crystal, space group, system, measured, functional, remark, top optical phonon [cm-1]
Mn2PdPtNi4, Pmm2, -, -, PET-OMat-S (machine-learned potential), without LO-TO splitting, 264
ordered Ge0.25Si0.75, "P3m1, no. 156", +3% isotropic strain within the (0001) plane, "Ge0.25Si0.75 (diamond-type random alloy, Fd-3m): highest zone-centre phonon 502 cm⁻¹ (film, 300 K, Raman scattering)", Tersoff (force field), without LO-TO splitting, 496